Simulation summary

## AlB2-type CrB2
LAK results
DOS within ~0.4 eV of EF: 0.441 states/eV per atom
highest spin magnetic moment among all atomic sites: 2.232 μB
experiment: ordered moment 0.5 μB (hexagonal C32 (AlB2-type), single crystal, for Cr, neutron scattering)

## Al6 As2 Bi1 N3 in Cm, no. 8
GGA-PBEsol results
formation energy from the elements: -0.52 eV/atom

## CdCr2VO6 in R3, +3% uniaxial strain along [11-20], other dimensions held
HSE06 results
highest spin magnetic moment among all atomic sites: 2.641 μB

## Al4 As4 Ga1 N1 in Imm2, no. 44
r²SCAN results
theoretical min. direct gap: 0.280 eV

## Ti-Mo compound TiMo7 in P4/mmm, no. 123
WC results
DOS within ~0.2 eV of EF: 0.524 states/eV per atom

## Nb7Mo in P4/mmm, +0.75% biaxial strain in the (110) plane
optB86b-vdW results
DOS within ~0.2 eV of EF: 1.317 states/eV per atom

## MgZnHfO4 (magnesium zinc hafnium oxide) in Imma, no. 74
MACE-MPA-0 (machine-learned potential) results
remark: without LO-TO splitting
highest Γ-point phonon frequency: 654 cm⁻¹

## Ga4Te2SeS in Pm
HSE06+D3 results
theoretical band gap: 1.20 eV

## N2 O8 Sr1 Ti1 in C2/c, no. 15, -3.6% biaxial strain parallel to (100)
r²SCAN results
remark: doubtful
electron effective mass: 3.52 m_0

## Mn-Ni-Al compound MnNi6Al in P4/mmm, no. 123
r2SCAN+SOC results
total magnetic moment per atom: 0.79 μB/atom
experiment: MnNi6Al (alloy, Pm-3m): saturation moment per atom 0.4662 μB (vibrating sample magnetometer down to 4.2 K)

## CdTiVO4 (cadmium titanium vanadium oxide) in Cm, no. 8, keeping the MnTiVO4 lattice
GGA-PBEsol results
DOS within ~0.2 eV of EF: 0.402 states/eV per atom
degree of spin polarisation around EF: 59.39 %
highest spin magnetic moment among all atomic sites: 1.817 μB

## Ta-Co-Ni-Al compound Ta8Co3NiAl12 in R-3m, no. 166, under 10 GPa pressure
PET-OMat-S (machine-learned potential) results
average volume per atom: 14.0 A^3/atom

## W3CrB4 in Imm2, +0.75% uniaxial strain along [100]
r²SCAN results
average volume per atom: 9.9 A^3/atom

## rhombohedral graphite (C) in R-3m, +2.4% uniaxial strain along [1-100]
rev-vdW-DF2 results
average volume per atom: 8.9 A^3/atom
experiment: unstrained C (R-3m): volume 8.74 Å³/atom (diffraction)

## C19 Cr2 Fe3 O19 Sb2 in P-1, no. 2
LDA results
remark: doubtful
harmonic average of the effective mass of holes over crystal directions: 3.972 m_0

## Ba2Cd4InSi3 (barium cadmium indium silicide) in P-4m2, no. 115, keeping the Ba2Ag4InSi3 lattice
GGA-PBEsol results
DOS within ~0.2 eV of EF: 0.308 states/eV per atom

## Bi1 O6 Sb1 Sc2 in R3, no. 146
WC results
formation energy from the elements: -2.55 eV/atom

## Mg2CuGaSe4 in Ama2
PET-MAD-S 1.6 (machine-learned potential) results
Hill shear modulus: 21.70 GPa
modulus of elasticity (Hill average): 57.35 GPa
maximum phonon frequency at Γ (simulation cell): 331.7 cm⁻¹
ΔE vs. I-42m order: 21.61 meV per atom
ν_VRH: 0.321
longitudinal acoustic velocity (polycrystalline average): 4.385 km/s

## Mg-Ta-Ru-Pt compound MgTaRuPt in F-43m, no. 216
HSE06 results
DOS within ~0.2 eV of EF: 0.615 states/eV per atom
mean magnitude of the group velocity on the Fermi surface: 4.530 10⁵ m/s

## As1 S1 Sc3 Se1 in Imm2, no. 44, (001) biaxial strain, ε∥ = -1.5%, ε⊥ = 0
SevenNet-0 (machine-learned potential) results
energy difference ΔE with respect to the unstrained lattice: 5.236 meV per atom
mean in-plane normal stress in the tension-positive convention: -2.944 GPa

## Hf-Cr-Zn compound HfCr4Zn3 in P4/mmm, no. 123, keeping the HfCr4Al3 lattice
GGA-PBEsol results
incompressibility: 116 GPa

## RbScGaF7 in Amm2, +1.2% uniaxial strain along [001]
MACE-MPA-0 (machine-learned potential) results
energy difference ΔE with respect to the unstrained lattice: 0.490 meV per atom
uniaxial stress (+ tensile, − compressive): 0.913 GPa

## SrBiFeZrO6 in R3
HSE06 results
remark: not the ground state
Hill shear modulus: 65.24 GPa
modulus of elasticity (Hill average): 166.3 GPa
second-order elastic constant C11: 242.8 GPa
second-order elastic constant C12: 112.6 GPa
second-order elastic constant C13: 59.81 GPa
second-order elastic constant C33: 182.0 GPa

## Au2 Bi1 Cs4 P1 in Amm2, no. 38
WC results
remark: doubtful: it includes the strain energy of another functional's geometry
formation energy from the elements: -0.44 eV/atom